First-principles data

Crystal	Space group	Case	Method	Remark	Volume [Å³/atom]	experimental value
KAsHf2O6	#38	-	PET-OMat-S (machine-learned potential)	-	14.1	-
ScNbMnFe	#215	-	MACE-MPA-0 (machine-learned potential)	-	15.1	-
CoCuAg	I4mm	at 8 GPa	N12	-	12.5	-
Sc5Sb4S	#139	-	HSE06 hybrid DFT	-	23.7	-
Sr3Mg2Bi4	#12	-	DFT (PBEsol)	-	32.6	-
Ta4Ru2NiAl9	#99	-	PET-OMat-S (machine-learned potential)	-	15.4	-
Hg3Zn3S4Se2	#156	under uniaxial strain of -1.5% in the [11-20] direction	DFT (PBEsol)	-	23.1	-
Ag3Ga2InSeS5	P1	-	HSE06 hybrid DFT	-	23.2	-
Nb3V	#63	-	PET-OMat-S (machine-learned potential)	-	17.2	-
CO2	#136	initially P42/mnm	r²SCAN+D3(BJ)	doubtful: two programs disagree under rVV10	14.0	CO2 (Pa-3): volume = 14.82 Å³/atom (150 K, diffraction)
Ta4VWMn2	P4/mmm	-	GAM	-	15.4	-
σ-Ta2Al	P42/mnm	+0.5% uniaxial strain along [100]	PET-MAD-S 1.6 (machine-learned potential)	-	17.0	-
Ta2W3Mo2	#166	(0001) biaxial strain, ε = +2%	HSE06 hybrid DFT	-	16.5	-
CoNiPt2	#2	-	r2SCAN meta-GGA	-	13.2	-
ordered Mo0.5W0.5CuRh	#44	-	DFT (PBEsol)	-	13.5	-
ordered Ti0.5Zr0.5O2	#12	-	PET-OMat-S (machine-learned potential)	-	13.6	-
C16H24Cl2N2O4	P-1	+1% biaxial strain in the (001) plane	rVV10	-	8.6	unstrained C16H24Cl2N2O4 (P-1): volume = 8.71 Å³/atom (100 K, diffraction)
Mg4HfSiO8	#156	-	rMS-RPBEl	-	11.8	-
Ir7Pd2	#189	-	r2SCAN meta-GGA	-	14.5	-
Li2MnGeSe4	#121	-	PET-OMat-S (machine-learned potential)	-	24.2	-
SrCuSn2Ge	#107	-	DFT (PBEsol)	-	23.1	-
PbNi2Cl6	#162	-	DFT (PBEsol)	-	22.4	-
TiAgCuAl	#216	-	DFT-LDA	-	14.3	-
CsO4Cl	P42/nmc	-	DFT (PBEsol)	-	19.7	CsO4Cl (F-43m): volume = 21.01 Å³/atom (diffraction)
2H-GaS	-	-	rev-vdW-DF2	-	21.7	volume = 21.57 Å³/atom (diffraction)
CSe2	P42/mnm	at 4 GPa, started as P41212	r²SCAN+rVV10	-	23.4	-
YScTl2Se4	#2	P-1 atomic arrangement	r2SCAN meta-GGA	-	27.7	-
PbTi2SnO6	Amm2	-1.5% uniaxial strain along [100]	HSE06 hybrid DFT	-	13.6	-
O'3-NaNiO2	-	-	DFT-LDA	-	9.3	volume = 9.98 Å³/atom (diffraction)
α-Mg2C3	-	(001) biaxial strain, ε = +1%	rSCAN	-	12.6	-
Mg2NiAg	Fm-3m	-	r2SCAN meta-GGA	-	15.9	-
VMnFeMg	#216	-	r2SCAN meta-GGA	doubtful	14.9	-